DFT results

Al3GaN4 (space group No. 156), using the InAl3N4 cell parameters by r²SCAN → calculated band-gap energy 3.13 eV [experiment: Al3GaN4 (alloy, P63mc): band gap = 5.2 eV (film, doped, 295 K, photoluminescence)]
Cs2SbCl6 (space group I41/amd), -4.5% biaxial strain in the (100) plane, other dimensions held by PBEsol+D3 → calculated band-gap energy 0.00 eV
AlSc2N3 (space group No. 164) by GW (G0W0@PBEsol) → calculated band-gap energy 1.44 eV
γ-copper(I) chloride by GW (G0W0@PBE) → calculated band-gap energy 1.23 eV [experiment: band gap = 3.4 eV (0 K)]
thortveitite-type indium germanate (space group No. 12), (010) biaxial strain, ε∥ = +3.6%, ε⊥ = 0 by PBE+D3 → calculated band-gap energy 1.10 eV [experiment: unstrained In2Ge2O7 (C2/m): band gap = 4.43 eV]
Mn2PtNi5 (space group P4/mmm) by GGA-PBE → calculated band-gap energy 0.00 eV
Ru3Co3MoW (space group No. 187), at a pressure of 10 GPa by LAK → calculated band-gap energy 0.00 eV
tungsten mononitride (WN) (space group No. 194), (0001) biaxial strain, ε∥ = +3%, ε⊥ = 0 by GGA-PBE → calculated band-gap energy 0.00 eV
potassium hexabromoselenate (K2SeBr6) (space group No. 225), under uniaxial strain of -1% in the [110] direction by GGA-PBE → calculated band-gap energy 1.63 eV
GeZrO4 (space group No. 166) by GGA-PBEsol → calculated band-gap energy 1.73 eV
aluminum niobate (AlNbO4) (space group No. 115) by GW (G0W0@PBE) → calculated band-gap energy 3.38 eV
ScSbSTe2 (space group Cm) by GGA-PBEsol (remark: doubtful: the gap is so narrow that the bands may be crossed or inverted) → calculated band-gap energy 0.02 eV
NbTi2N3 (space group No. 47) by vdW-DF → calculated band-gap energy 0.00 eV
ReLa3O8 (space group No. 63) by r²SCAN → calculated band-gap energy 2.17 eV
Ba2ZrPbO6 (space group P4/mmm), +2% uniaxial strain along [001] by PW91 → calculated band-gap energy 0.43 eV
In3P2As (space group No. 156) by HSE06@PBE → calculated band-gap energy 0.90 eV
In2YAlN4 (space group Cm) by HSE → calculated band-gap energy 1.67 eV
TiSSe (space group No. 160), using the MoSSe cell parameters by optB88-vdW → calculated band-gap energy 0.00 eV
SrCaTi2O6 (space group P4/mmm), at 8 GPa by r²SCAN → calculated band-gap energy 2.38 eV
ZnCdS2 (space group No. 8), using the CdZnSe2 cell parameters by DFT-LDA → calculated band-gap energy 0.83 eV
RuPbO2Se (space group No. 123), at a pressure of 15 GPa by GGA-PBEsol → calculated band-gap energy 0.00 eV
LuSbN2F2 (space group No. 115) by PBE0@PBE → calculated band-gap energy 2.23 eV
alpha-sodium disulfide, under uniaxial strain of -1% in the [1-100] direction by PBE+D4 → calculated band-gap energy 0.72 eV
phosphorus triiodide (PI3) (space group No. 173) by GLLB-SC → calculated band-gap energy 3.30 eV